When N (P63/mmc) (+4.5% uniaxial strain along [11-20]) is calculated with HSE06+D3, the a is 3.657 angstrom, the density is 1.059 g/cm3, the average nearest-neighbor distance is 1.102 angstrom, the minimum first-shell coordination distance d_min of N is 1.102 angstrom, the maximum first-shell N–neighbour separation r_max is 1.102 angstrom and the average transverse strain is -1.467 %. In experiments on unstrained N (β, hP4, P63/mmc), a = 4.046, c = 6.629 Å (above 35.6 K). In experiments on unstrained N2 (β, hcp, P63/mmc), the density is 0.982 g/cm³ (45 K, X-ray diffraction).
We ran r2SCAN-L on WNi2Ag (P4/mmm, no. 123) and found that its N(E) within ~0.2 eV of E_F is 0.582 states/eV per atom and its mean carrier speed at the Fermi energy is 4.331 10⁵ m/s.
We ran PBEsol on defect chalcopyrite CdAl2Te4 and found that its wavenumber of the lowest-lying optical phonon at the Brillouin zone centre (negative if imaginary) is 50.99 1/cm, its lattice thermal conductivity (κ_xx + κ_yy + κ_zz)/3 at room temperature is 2.918 W/m·K, its κ_L (⊥ c, 300 K) is 2.792 W/m·K, its lattice thermal conductivity in the c direction at room temperature is 3.170 W/m·K and its average lattice thermal conductivity of the isotopically pure crystal at room temperature is 2.965 W/m·K.
When ordered YBr2I0.5Cl0.5 (Cm, no. 8) is calculated with MACE-MPA-0+D3(BJ) (machine-learned potential), the wavenumber of the lowest-lying optical phonon at the Brillouin zone centre (negative if imaginary) is 40.14 1/cm.
We ran PET-OMat-S (machine-learned potential) on GaSb6P2As5 (R3m, no. 160) (remark: without LO-TO splitting) and found that its maximum zone-center phonon frequency (no LO-TO splitting) is 277 1/cm.
We ran HSE06 on InGa3AlAs2Sb3 (Cm) (at 1.5 GPa) and found that its a is 13.99 angstrom, its cell length b is 4.229 angstrom, its lattice parameter c is 10.40 angstrom, its density is 5.364 g/cm3, its average nearest-neighbor distance is 2.545 angstrom and its minimum first-shell coordination distance d_min of In is 2.748 angstrom.
We ran r2SCAN on TiNi2 (Cmcm, no. 63) and found that its density is 7.556 g/cm3, its average nearest-neighbor distance is 2.442 angstrom, its a is 7.743 angstrom, its cell length b is 4.459 angstrom, its lattice parameter c is 4.208 angstrom and its mean bond length between the Ti site and its 10 nearest neighbours is 2.558 angstrom.
We ran DD-r2SCANH on Zn5SSe3Te (R3m) and found that its computed E_g is 1.71 eV.
We ran MACE-MPA-0 (machine-learned potential) on Ba2AuO2Cl (R-3m) (+2% biaxial strain in the (11-20) plane, other dimensions held) and found that its E_strain is 5.535 meV/atom and its mean biaxial stress (tension positive) is 1.555 GPa.
We ran PET-MAD-S 1.6 (machine-learned potential) on FrAsN2 (Fd-3m, no. 227) and found that its longitudinal sound velocity v_l (polycrystalline) is 5.004 km s⁻¹, its polycrystalline transverse sound velocity is 2.812 km s⁻¹ and its θ_D from the mean sound velocity is 359.2 K.
We ran LDA (VWN) on TiBiTe2 (P-6m2, no. 187) and found that its net magnetic moment μ is 0.00 μ_B/atom.
When AlB2-type TaB2 (P6/mmm) is calculated with HSE12s, the computed E_g is 0.00 eV. As measured, it has a band gap of 0 eV (metallic, no gap).
We ran r2SCAN on NaPtPS2O2 (Ima2, no. 46) and found that its volume is 22.3 Å^3/atom.
We ran LDA on TiGe2O6 (P-31m, no. 162) and found that its wavenumber of the lowest-lying optical phonon at the Brillouin zone centre (negative if imaginary) is 157.9 1/cm, its mean clamped-ion dielectric constant is 5.841, its static refractive index n(0) averaged over directions is 2.417 and its optical birefringence (extraordinary minus ordinary) is 0.102.
When CdI2-type HfS2 ((0001) in-plane biaxial strain of +1.5%, no out-of-plane cell relaxation) is calculated with rev-vdW-DF2 (remark: without LO-TO splitting), the maximum zone-center phonon frequency (no LO-TO splitting) is 317 1/cm. Measurements on unstrained HfS2 (P-3m1) find a highest zone-centre phonon of 338 cm⁻¹ (Raman at room temperature).
When Rb4HClBr2 (P2/m, no. 10) (-3% uniaxial deformation along [001]) is calculated with PBEsol, the wavenumber of the lowest-lying optical phonon at the Brillouin zone centre (negative if imaginary) is 33.14 1/cm.
When ordered Y2In0.5Ga0.5N3 (P2/m, no. 10) is calculated with PBEsol, the polycrystalline transverse sound velocity is 3.421 km s⁻¹ and the θ_D from the mean sound velocity is 482.0 K.
We ran PBEsol on SnSSe (Cc) and found that its wavenumber of the lowest-lying optical phonon at the Brillouin zone centre (negative if imaginary) is 39.69 1/cm, its lattice thermal conductivity (κ_xx + κ_yy + κ_zz)/3 at room temperature is 0.829 W/m·K and its average lattice thermal conductivity of the isotopically pure crystal at room temperature is 0.838 W/m·K.
When Ti6HfTa2In3 (Cmmm) is calculated with PET-OMat-S (machine-learned potential), the volume is 18.9 Å^3/atom.
When SrGa2P2 (P63/mmc) is calculated with PET-OMAD-S (machine-learned potential) (remark: without LO-TO splitting), the maximum zone-center phonon frequency (no LO-TO splitting) is 308 1/cm.
When CdPb2Se3 (P-3m1, no. 164) is calculated with SevenNet-l3i5 (machine-learned potential) (remark: without LO-TO splitting), the maximum zone-center phonon frequency (no LO-TO splitting) is 151 1/cm.
When C (R-3m, no. 166) is calculated with GFN1-xTB (tight binding), the volume is 8.6 Å^3/atom. In experiments on C (Fd-3m), the volume is 5.67 Å³/atom (323 K, diffraction).
When Ni3Zn3Ge (R-3m) is calculated with r2SCAN+rVV10 (remark: doubtful), the N(E) within ~0.2 eV of E_F is 0.471 states/eV per atom.
When TaRuSb (F-43m, no. 216) ([001] axis strained by +3.6%, remaining dimensions unchanged) is calculated with LDA, the E_strain is 20.12 meV/atom and the uniaxial stress (tension positive) is 9.762 GPa.